Calculated properties

Compound  Space group  System  Theory  Remark  Result  experiment
LaYTa2O8  P2  +2.4% biaxial strain in the (001) plane  PBE  doubtful  reciprocal of the direction-averaged inverse hole effective mass 2.916 m₀  -
orthorhombic MoNTi  Imma  -  r2SCAN  doubtful: it includes the strain energy of another functional's geometry  ΔE relative to the I-4m2 configuration -7.847 meV atom⁻¹  -
Y3Sc3InN7  R3m  +1.5% uniaxial strain along [0001]  PBE  -  me* 0.33 m₀  -
TiCoCuAl  P4mm  +1.6% biaxial strain in the (001) plane, other dimensions held  vdW-DF-cx  -  electronic density of states near the Fermi level (within about 0.2 eV) 0.733 states/eV per atom; avg. Fermi velocity vF 2.952 10⁵ m/s  -
orthorhombic ordered K0.5Na0.5Fe2As2  Cmmm  non-spin-polarized  r2SCAN+rVV10  -  electronic density of states near the Fermi level (within about 0.2 eV) 1.046 states/eV per atom  -
orthorhombic O6PbSrTi2  Imm2  +3% strain applied along the [001] axis  PBE+U  doubtful: it includes the strain energy of another functional's geometry  E_strain 10.60 meV atom⁻¹  -
NiAgSi4  P4/mmm  -  PBEsol  -  cell parameter a 3.763 angstrom; c-axis lattice parameter 6.514 angstrom; volumetric mass density 5.021 g cm⁻³; nearest-neighbor distance averaged over all atoms 2.396 angstrom; d_min(Ag–first shell) 2.642 angstrom; maximum first-shell bond length around silver 2.642 angstrom  -
hexagonal ordered Zr0.5Ti0.5O  P-6  -  SevenNet-l3i5 (machine-learned potential)  without LO-TO splitting  highest optical phonon frequency at Γ 600 cm^-1  -
cubic Fe3Si  Pm-3n  -  PW91  -  electronic density of states near the Fermi level (within about 0.2 eV) 0.816 states/eV per atom; spin polarisation of the electronic states near the Fermi level 0.70 %; maximum local spin moment 2.042 μ_B  Fe3Si (DO3, Fm-3m): ordered moment 2.23 μB (for Fe, D site, 8 nearest Fe neighbours, neutron diffraction)
Na2HgF4  I4/mmm  at 2 GPa  PBE+D4  -  me* 0.64 m₀  -
MoS4Se2W2  -  sheet, in-plane εxx = εyy = +1%  GFN1-xTB (tight binding)  -  reciprocal of the direction-averaged inverse hole effective mass 1.248 m₀; E_strain 2.274 meV atom⁻¹; mean in-plane 2D stress (positive = tensile) 1.172 N/m  -
rhombohedral CaCo2O6Sn  R32  -  PW91  doubtful: the gap is so narrow that the bands may be crossed or inverted  calculated band gap Eg 0.1 eV  -
wurtzite AlAs  -  -  revPBE  -  V/N 24 Å³ per atom  AlAs (F-43m): volume 22.67 Å³/atom (diffraction)
rhombohedral ordered ZnS0.6Se0.2Te0.2  R3m  -  LDA  -  V/N 21 Å³ per atom  -
GaSb  -  -2% (001) biaxial strain  PBE  -  E_strain 6.284 meV atom⁻¹; average in-plane stress (σxx + σyy)/2 (tensile > 0) -1.663 GPa  -
monoclinic C4HfMoTi2  C2/m  -  PBEsol  -  enthalpy of formation -0.7 eV/atom  -
monoclinic GeO6Si2  C2  -2.4% strain applied along the [001] axis  PBE  doubtful  reciprocal of the direction-averaged inverse hole effective mass 3.266 m₀  -
monoclinic In2N7Sc5  C2/m  -0.8% (010) biaxial strain  PBEsol  -  maximum first-shell bond length around scandium 2.263 angstrom; strain component in the direction normal to (010) 0.429 %  -
orthorhombic tridymite (O2Si)  C2221  +2.4% strain applied along the [100] axis  PBE  -  frequency of the lowest Γ-point optical mode (negative values denote imaginary frequencies) -36.83 cm^-1; mean clamped-ion dielectric constant 2.148; static refractive index n(0) averaged over directions 1.466  unstrained O2Si (phase not stated): electronic permittivity 2.3 (from n squared); unstrained O2Si (quartz): refractive index 1.544 (at 589 nm, single tabulated index)
Sn3GeTe4  R3m  +2.4% biaxial strain in the (10-10) plane  PBEsol  -  c-axis lattice parameter 11.09 angstrom; volumetric mass density 6.333 g cm⁻³; nearest-neighbor distance averaged over all atoms 2.943 angstrom; d_min(Te–first shell) 2.850 angstrom; maximum first-shell bond length around tellurium 3.459 angstrom; strain component in the direction normal to (10-10) -2.064 %  -
orthorhombic Br3CsSr  Pnma  -  r2SCAN  -  reciprocal of the direction-averaged inverse hole effective mass 1.417 m₀  -
Cs  Im-3m  -1.5% biaxial strain in the (111) plane  r2SCAN  -  electronic density of states near the Fermi level (within about 0.2 eV) 1.182 states/eV per atom; avg. Fermi velocity vF 5.765 10⁵ m/s  -
WTa5Cr2N8  C2/m  spins ferromagnetic  PBE  doubtful: it includes the strain energy of another functional's geometry  enthalpy of formation -0.7 eV/atom  -
hexagonal Eu2Ga3Ni  P63/mmc  -  PBE+U  -  V/N 21 Å³ per atom  -
InN  -  3 GPa  PBE  -  Hill shear modulus 52.23 GPa; Young's modulus E in the Hill approximation 138.8 GPa; elastic constant C11 212.3 GPa; elastic constant C12 108.3 GPa; elastic constant C13 90.01 GPa; elastic constant C33 219.7 GPa  InN (P63mc): C11 225 GPa (film, grazing-incidence inelastic x-ray scattering), C13 108 GPa (film, grazing-incidence inelastic x-ray scattering), C33 265 GPa (film, grazing-incidence inelastic x-ray scattering); InN (wurtzite, P63mc) at ambient pressure: C12 104 GPa (300 K)
CsAu3Se2  P-3m1  -  PBEsol  -  static εr 10  -
cubic NiSi2  Fm-3m  -1.5% strain applied along the [001] axis  LDA  -  electronic density of states near the Fermi level (within about 0.2 eV) 0.291 states/eV per atom; avg. Fermi velocity vF 6.739 10⁵ m/s  -
hexagonal Be  P63/mmc  16 GPa  r2SCAN+rVV10  -  electronic density of states near the Fermi level (within about 0.2 eV) 0.051 states/eV per atom; isotropically averaged Drude plasma energy 6.135 eV; in-plane Drude plasma frequency 6.591 eV; unscreened plasma frequency along c 5.104 eV; direction-averaged ρλ 18.03 10⁻¹⁶ Ω m²; ρλ perpendicular to the c-axis 15.96 10⁻¹⁶ Ω m²  -
trigonal As5In6Sb  P3m1  -  MACE-MPA-0 (machine-learned potential)  -  elastic constant C44 16.32 GPa; ν_VRH 0.328; theoretical Vickers hardness (Hv, empirical model) 2.861 GPa; isotropic aggregate VP 3.729 km/s; transverse wave speed cT in a polycrystalline solid 1.885 km/s; elastic-constant Debye temperature TD 200.8 K  -
pyrite-type OsSe2  -  -  PBE  doubtful  electronic density of states near the Fermi level (within about 0.4 eV) 0.081 states/eV per atom  -
wurtzite CdTe  -  -  PBEsol  -  calculated band gap Eg 0.7 eV  CdTe (P63mc): band gap 1.47 eV (film, UV-Vis absorption)
monoclinic GeN4SiSn  Pm  -3.6% (100) biaxial strain, out-of-plane dimension fixed  PBEsol  -  E_strain 40.43 meV atom⁻¹; average in-plane stress (σxx + σyy)/2 (tensile > 0) -14.55 GPa  -